Simulation summary

| formula | space group | case | method | remark | result | expt. |
|---|---|---|---|---|---|---|
| Sr2ZrTiO6 | Amm2 | - | PW91 | - | calculated band gap 2.79 eV | - |
| orthorhombic Y3Mn8B6 | Fmmm | - | GGA-PBE | - | a-axis length 5.144 Å; cell length b 9.311 Å; unit-cell parameter c 17.18 Å | - |
| cubic Ba2Ta2O7 | Fd-3m | - | MACE-MPA-0+D3(BJ) (machine-learned potential) | - | lowest optical phonon frequency at Γ (imaginary shown as negative) -92.11 1/cm | - |
| orthorhombic YScGaN3 | Imm2 | +3% biaxial strain parallel to (001) | GGA-PBEsol | - | longest center-to-vertex distance in the Y coordination polyhedron 2.401 Å; relative change in the (001) interplanar spacing -1.461 % | - |
| rhombohedral GaAl2B2N5 | R3m | R3m ordering, 25% unlike pairs | HSEsol | - | calculated band gap 3.89 eV | - |
| α-manganese telluride | - | - | LDA | not the ground state | density of states within about 0.2 eV of the Fermi energy 0.891 states/eV per atom; ⟨v_F⟩ 3.224 10⁵ m/s; spin polarisation of the electronic states near the Fermi level -21.94 %; largest atomic spin magnetic moment 3.551 μB | ordered moment 5 μB (NiAs type, for Mn) |
| orthorhombic In4As3Sb | Amm2 | -1.5% biaxial strain parallel to (001) | PBEsol+D3 | - | calculated band gap 0.00 eV | - |
| orthorhombic Ga2AlPAs2 | Imm2 | -1.2% [001] uniaxial strain | GGA-PBE | - | a-axis length 4.020 Å; cell length b 12.06 Å; unit-cell parameter c 5.590 Å; ρ 4.256 g cm⁻³; mean nearest-neighbour (NN) spacing 2.420 Å; d_min(P–first shell) 2.391 Å | - |
| monoclinic SnSSe | Cm | - | PBE+D3(BJ) | - | calculated band gap 0.74 eV | SnSSe (alloy, P-3m1): band gap 1.59 eV (nanostructure, diffuse reflectance) |
| monoclinic Zn3Al5 | P2/m | - | GGA-PBEsol | - | atomic volume 15.6 Å³/atom | - |
| tetragonal SrAl2HfO6 | P4/mmm | - | GGA-PBE | - | formation energy per atom -2.92 eV atom⁻¹ | - |
| rhombohedral IrCo | R-3m | -1.2% [0001] uniaxial strain | optB88-vdW | - | density of states within about 0.4 eV of the Fermi energy 1.298 states/eV per atom; largest atomic spin magnetic moment 1.334 μB | - |
| MnRhCd2 | Fm-3m | at 3 GPa | LDA (VWN) | - | magnetic moment 0.90 μB per atom | - |
| cubic BN (boron nitride) | F-43m | -1.5% [111] uniaxial strain | LDA | - | atomic volume 5.7 Å³/atom | unstrained BN (F-43m): volume 5.91 Å³/atom (diffraction) |
| orthorhombic HfTi3O8 | Cmmm | +1.5% biaxial strain parallel to (010) | GGA-PBEsol | - | reciprocal of the direction-averaged inverse hole effective mass 2.377 m0; strain energy 8.691 meV/atom; mean biaxial stress (tension positive) 8.681 GPa | - |
| Ga5Sb4Bi | Cm | - | GGA-PBEsol | - | mean distance d_avg of the 4 nearest atoms from the Ga site 2.667 Å | - |
| trigonal WMoTe4 | P-3m1 | - | LDA | - | calculated band gap 0.72 eV | - |
| CsCl-type ruthenium aluminide | - | uniaxial [111] strain of +2%, laterally clamped | PET-OMAD-S (machine-learned potential) | without LO-TO splitting | maximum zone-center phonon frequency (no LO-TO splitting) 313 1/cm | - |
| trigonal SnGe2Se3 | P-3m1 | +1% biaxial strain parallel to (0001) | PW91+SOC | doubtful: the gap is so narrow that the bands may be crossed or inverted | calculated direct gap E_g,dir 0.102 eV | - |
| tetragonal CdHgSeTe | I-4m2 | - | GGA-PBE | - | a-axis length 9.107 Å; unit-cell parameter c 12.90 Å; ρ 6.452 g cm⁻³; mean nearest-neighbour (NN) spacing 2.749 Å; closest interatomic contact involving mercury 2.745 Å | - |
| triclinic Zr7P4O8 | P-1 | +0.5% [010] uniaxial strain | r²SCAN | - | atomic volume 16.2 Å³/atom | - |
| LiBGeO4 | I-4 | +2.4% biaxial strain in the (001) plane, other dimensions held | SevenNet-0 (machine-learned potential) | - | lowest optical phonon frequency at Γ (imaginary shown as negative) 210.4 1/cm | - |
| Zr2NiZnAl2 | C2/m | -3% biaxial strain in the (001) plane, other dimensions held | PET-OMAD-S (machine-learned potential) | - | strain energy 27.04 meV/atom; mean biaxial stress (tension positive) -9.294 GPa | - |
| rhombohedral In2Ga3P5 | R3m | - | PET-OMAD-S (machine-learned potential) | - | formation energy per atom -0.29 eV atom⁻¹ | - |
| rhombohedral Hf5Al2C3 | R-3m | - | GGA-PBE | - | atomic volume 15.9 Å³/atom | - |
| orthorhombic Sb2SSeI2 | Pmn21 | sheared by +3.6% between the [100] and [001] axes | HSE06@PBE | - | calculated direct gap E_g,dir 2.127 eV | - |
| wurtzite gallium antimonide | P63mc | at 1 GPa | GGA-PBEsol | doubtful: the gap is so narrow that the bands may be crossed or inverted | calculated band gap 0.11 eV | GaSb (P63mc): band gap 0.84 eV (nanostructure, monochromated valence EELS onset) |
| cubic Cs2SeBr6 (cesium hexabromoselenate) | Fm-3m | -1.2% [111] uniaxial strain | MACE-MPA-0+D3(BJ) (machine-learned potential) | - | strain energy 0.322 meV/atom; stress along the uniaxial loading direction (positive for tension) -0.249 GPa | - |
| CoCu3 | R-3m | - | PET-OMat-S (machine-learned potential) | - | VRH shear modulus G 58.68 GPa; VRH Young's modulus 156.1 GPa; elastic stiffness c11 261.6 GPa; elastic stiffness c12 119.2 GPa; elastic stiffness c13 87.99 GPa; elastic stiffness c33 265.0 GPa | - |
| beta-cobalt aluminide | - | +4.5% [111] uniaxial strain | LDA | - | density of states within about 0.2 eV of the Fermi energy 0.431 states/eV per atom; ⟨v_F⟩ 3.201 10⁵ m/s; strain energy 22.92 meV/atom; stress along the uniaxial loading direction (positive for tension) 13.81 GPa | - |
| trigonal ScCuTe2 | P3m1 | -1% [11-20] uniaxial strain | GGA-PBE | - | a-axis length 4.236 Å; unit-cell parameter c 6.813 Å; ρ 5.744 g cm⁻³; mean nearest-neighbour (NN) spacing 2.665 Å; d_min(Sc–first shell) 2.907 Å; longest center-to-vertex distance in the Sc coordination polyhedron 3.026 Å | - |
| monoclinic HfNb3Si4 | Pm | uniaxial [100] strain of +2.4%, laterally clamped | LDA | - | density of states within about 0.2 eV of the Fermi energy 0.543 states/eV per atom | - |